H6MgSc3 in P-3m1 / DFT-r2SCAN / E_f -0.65 eV/atom
BO4PbV in Pnma / DFT-r2SCAN / E_f -2.28 eV/atom
Cs4KCo2F12 in P4/mmm / r2SCAN+U / E_f -2.65 eV/atom
Hf2MnOs in Fm-3m / DFT-r2SCAN / E_f -0.38 eV/atom
CsLi2S4Ta in Ama2 / r2SCAN+rVV10 / E_f -1.42 eV/atom
AsLa2P2 in P4/nmm / rev-vdW-DF2 / E_f -1.18 eV/atom
COsTc2 in P-6m2 / DFT-PBE / E_f -0.04 eV/atom
AuPSe4Tl2 in P2_1/m / r2SCAN+rVV10 / E_f -0.30 eV/atom
lithium nickelate (LiNiO2) in C2/m / r2SCAN+U / E_f -1.48 eV/atom; vs lab value: LiNiO2 (R-3m): formation enthalpy = -593.2 kJ/mol (powder, 298 K, high-temperature oxide melt drop solution calorimetry)
Ni3Ti5 in P6_3/mcm / DFT-r2SCAN / E_f -0.28 eV/atom
AlC4ScTi2 in Immm / DFT-r2SCAN / E_f -0.52 eV/atom
AlC3Ta4 MAX phase / DFT-r2SCAN / E_f -0.66 eV/atom
Ca2Ir2Li in C2/c / DFT-r2SCAN / E_f -0.33 eV/atom
BIrNi in Fdd2 / DFT-PBE / E_f -0.22 eV/atom
HfPt2Ru in P4/mmm / DFT-r2SCAN / E_f -0.88 eV/atom
CsBaTa2S6 in Cm / DFT-PBEsol / E_f -1.39 eV/atom
FO3V2 in Imma / HSE06+D3 / E_f -2.76 eV/atom
C2LuRe in Pnma / DFT-r2SCAN / E_f -0.32 eV/atom
Li2B2O3F2 in P321 / rev-vdW-DF2 / E_f -2.59 eV/atom
AsGe2Li7O10 in C2/m / DFT-r2SCAN / E_f -2.05 eV/atom
Cl6Cs2GdRb in Fm-3m / DFT-r2SCAN / E_f -2.44 eV/atom
CuMg3NaSe4 in Pmm2 / DFT-r2SCAN / E_f -1.16 eV/atom
Be8Hf2Ni9 in R-3m / DFT-r2SCAN / E_f -0.34 eV/atom
MgTi2Sn in Fm-3m / DFT-r2SCAN / E_f -0.04 eV/atom